DFT results

Task: estimate the DFT-r2SCAN result for Hf8C3N3 (P-1).
Answer: a-axis lattice constant 4.563 Å, b 5.626 Å and c 8.566 Å

Q: What does DFT-r2SCAN give for Co₆GaAl₅ (Cmmm, orthorhombic)?
A: The a-axis lattice constant is 3.998 Å, the b is 11.99 Å, the c is 5.652 Å, the ρ is 6.842 g cm⁻³, the average nearest-neighbor distance ⟨dNN⟩ is 2.443 Å and the minimum nearest-neighbour distance is 2.439 Å.

Task: estimate the DFT-r2SCAN result for ordered SnSe₀.₅Te₀.₅ (Pmm2, orthorhombic).
Answer: a-axis lattice constant 4.354 Å, b 6.208 Å, c 4.526 Å, ρ 6.027 g cm⁻³, average nearest-neighbor distance ⟨dNN⟩ 2.944 Å and average distance from Sn to its 6 nearest neighbors 3.138 Å

Q: What does DFT-HSE06 give for Y3BiO7 (P-1)?
A: The a-axis lattice constant is 6.469 Å, the b is 6.472 Å and the c is 7.626 Å.

Task: estimate the DFT-r2SCAN result for Sr2ZnGa2 (C2/m).
Answer: a-axis lattice constant 10.96 Å, b 4.776 Å and c 11.33 Å

Q: What does DFT-r2SCAN give for copper diphosphide (CuP₂) (P2₁/c, monoclinic)?
A: The a-axis lattice constant is 5.765 Å, the b is 4.789 Å, the c is 7.498 Å, the ρ is 4.359 g cm⁻³, the average nearest-neighbor distance ⟨dNN⟩ is 2.209 Å and the conventional-cell β is 112.5 deg.
As measured, it has a = 5.8, b = 4.806, c = 7.526 Å (X-ray diffraction, on the paper's own axes) and a density of 4.2 g/cm³ (CuP2 type, 298 K).

Q: What does DFT-r2SCAN give for TaWCo4 (P63mc)?
A: The a-axis lattice constant is 4.671 Å, the c is 7.630 Å, the ρ is 13.83 g cm⁻³, the average nearest-neighbor distance ⟨dNN⟩ is 2.454 Å and the minimum nearest-neighbour distance is 2.319 Å.

Task: estimate the DFT-HSE06 result for ordered K₀.₅Na₀.₅SrBr₃ (R3, rhombohedral).
Answer: a-axis lattice constant 7.849 Å and c 20.85 Å

Q: What does DFT-r2SCAN give for the Cd_Ga defect (5-fold site) in Ca₂AgCu₄Ga₃ (C222, orthorhombic) (1-in-9 replacement)?
A: The a-axis lattice constant is 5.938 Å, the b is 5.844 Å, the c is 10.42 Å, the average of the 5 shortest interatomic distances from the doping site is 2.653 Å and the change in cell volume per atom is 1.579 %.

Task: estimate the r2SCAN+rVV10 result for the Cu_As defect in β-diarsenic tritelluride (1-in-14 replacement).
Answer: a-axis lattice constant 4.018 Å, average of the 6 shortest interatomic distances from the doping site 2.806 Å and change in cell volume per atom -2.243 %

Q: What does DFT-r2SCAN give for the Pd_Co defect in TiCoNiAl (F4̄3m, cubic) (1-in-8 replacement)?
A: The a-axis lattice constant is 5.843 Å, the average of the 8 shortest interatomic distances from the doping site is 2.592 Å and the change in cell volume per atom is 1.625 %.

Task: estimate the DFT-HSE06 result for ScAgTe2 (P-421m).
Answer: a-axis lattice constant 6.919 Å, c 4.475 Å, ρ 6.324 g cm⁻³, average nearest-neighbor distance ⟨dNN⟩ 2.844 Å and minimum nearest-neighbour distance 2.816 Å

Task: estimate the DFT-r2SCAN result for the Ge_In defect (next to 4 Au, 3 Sb and 3 Sn) in Au₄In₃SnSb₄ (Cm, monoclinic) (1-in-9 replacement).
Answer: a-axis lattice constant 8.071 Å, b 4.653 Å, c 16.32 Å, average of the 10 shortest interatomic distances from the doping site 3.108 Å and change in cell volume per atom -0.501 %

Task: estimate the DFT-PBEsol result for UMoB₄ (Cmmm, orthorhombic).
Answer: a-axis lattice constant 7.281 Å, b 9.284 Å and c 3.620 Å

Task: estimate the DFT-r2SCAN result for the Nb_Ti defect in Ti₂Pd₂GaSb (I4̄2d, tetragonal) (25% Nb doping).
Answer: a-axis lattice constant 6.088 Å, c 12.14 Å, average of the 10 shortest interatomic distances from the doping site 2.884 Å and change in cell volume per atom 0.920 %

Q: What does DFT-r2SCAN give for tantalum digermanide (TaGe₂) (P3₂12, trigonal)?
A: The a-axis lattice constant is 4.970 Å and the c is 6.745 Å.